Computed values

We ran DFT (r2SCAN) on Ta2Pt2S6TeSe [Cm, #8] and found that its atomic volume is 21.4 Å3/atom.

We ran DFT (r2SCAN) on Mn2Fe2PtNi3 [I4mm, #107] (remark: doubtful: it relaxed to a cell whose proportions differ from the given one's by over 8%; without LO-TO splitting) and found that its top zone-centre optical mode is 296 cm⁻¹.

When ordered Ag2In0.5Ga0.5 [Cmcm, #63] (-1% biaxial strain in the (100) plane) is calculated with PET-OMAD-S (machine-learned potential), the E_strained − E_unstrained is 1.629 meV/atom and the avg. in-plane stress (+ = tension) is -1.512 GPa.

When MnCo5 [Cmmm] is calculated with DFT (PBEsol), the net spin moment is 1.58 μ_B/atom.

We ran DFT (PBEsol) on BaSrZr2O6 [R3m, #160] (at 15 GPa) and found that its atomic volume is 13.3 Å3/atom.

When KH2PO3Se [Cm] is calculated with DFT (r2SCAN), the atomic volume is 14.8 Å3/atom.

We ran DFT (PBEsol) on MgCd4S4Se [Imm2, #44] and found that its calculated VBM–CBM gap is 1.12 eV.

We ran r2SCAN+D3(BJ) on C5H6N2O4 [P-1, #2] (remark: doubtful) and found that its electron effective mass m* is 2.97 m_e.

When Ni3Au3Ga2 [Pmmm, #47] is calculated with hybrid DFT (HSE06), the density of states N(E) averaged over approximately EF ± 0.2 eV is 0.294 states/eV per atom, the Voigt–Reuss–Hill shear modulus is 39.84 GPa, the Hill-averaged Young's modulus is 110.5 GPa, the Poisson's ratio νH in the Hill approximation is 0.387, the vL (polycrystal) is 4.000 km s⁻¹ and the vt (polycrystal) is 1.721 km s⁻¹.

When BaCo3O4 [Cmmm, #65] is calculated with DFT (PBEsol), the density of states N(E) averaged over approximately EF ± 0.2 eV is 0.954 states/eV per atom, the spin polarization P close to the Fermi level is -79.24 % and the largest atomic spin magnetic moment is 1.395 Bohr magnetons.

When Ba2CdBi2 [Cmc21, #36] is calculated with DFT (LDA) (remark: doubtful: it includes the strain energy of another functional's geometry), the formation energy from the elements is -0.80 eV per atom.

When Lu2BiO2 [I4/mmm] (at 4 GPa) is calculated with WC, the calculated VBM–CBM gap is 0.00 eV. When Lu2BiO2 (ThCr2Si2 type, I4/mmm) at ambient pressure is measured, the band gap is 0 eV (a metal, no gap).

When Ca3In4O9 [R32, #155] is calculated with SevenNet-l3i5 (machine-learned potential), the Voigt–Reuss–Hill shear modulus is 38.51 GPa, the Hill-averaged Young's modulus is 104.5 GPa, the C11 is 198.6 GPa, the C12 is 102.8 GPa, the C13 is 66.41 GPa and the C33 is 227.8 GPa.

We ran DFT (PBEsol) on Hf4Ta4Ti7Mn [P-43m, #215] and found that its density is 10.85 g/cm3, its average distance from each atom to its closest neighbor is 2.756 Å, its lattice parameter a is 6.540 Å and its mean bond length between the Ti site and its 8 nearest neighbours is 2.857 Å.

When TaMo3Ni2Co2 [Fmm2, #42] is calculated with DFT (PBEsol), the formation energy from the elements is -0.07 eV per atom.

We ran r2SCAN+rVV10 on ordered ZrSe1.6Te0.4 [P3m1, #156] (-2% biaxial strain in the (0001) plane) and found that its atomic volume is 25.9 Å3/atom.

When Ge6Se5Te [C2/m, #12] (at 2 GPa) is calculated with DFT (PBEsol), the atomic volume is 21.5 Å3/atom.

When Rb3TaTe4 [I-43m, #217] (+1.2% biaxial strain in the (001) plane) is calculated with DFT (r2SCAN), the electron effective mass m* is 0.84 m_e.

We ran LDA (VWN) on AuSn [P21/m, #11] and found that its density of states N(E) averaged over approximately EF ± 0.2 eV is 0.406 states/eV per atom and its avg. Fermi velocity vF is 9.549 10⁵ m/s.

We ran DFT (PBEsol) on ordered ZnSe0.125Te0.875 [Pmm2, #25] and found that its vt (polycrystal) is 2.075 km s⁻¹ and its Debye temperature from elastic constants is 229.3 K.

When CuV3O8 [C2/m, #12] (+0.5% biaxial strain in the (010) plane) is calculated with SevenNet-l3i5 (machine-learned potential), the E_strained − E_unstrained is 0.128 meV/atom and the avg. in-plane stress (+ = tension) is 0.317 GPa.

When fcc platinum is calculated with DFT (LDA), the atomic volume is 14.9 Å3/atom. Measurements on it find a volume of 15.08 Å³/atom (diffraction).

We ran r2SCAN-L on Sn3SSe3Te2 [P3m1, #156] and found that its density of states N(E) averaged over approximately EF ± 0.2 eV is 0.214 states/eV per atom.

When Ba4As2S [Fd-3m, #227] (on the lattice of Ba4P2S) is calculated with hybrid DFT (HSE06), the calculated VBM–CBM gap is 1.53 eV.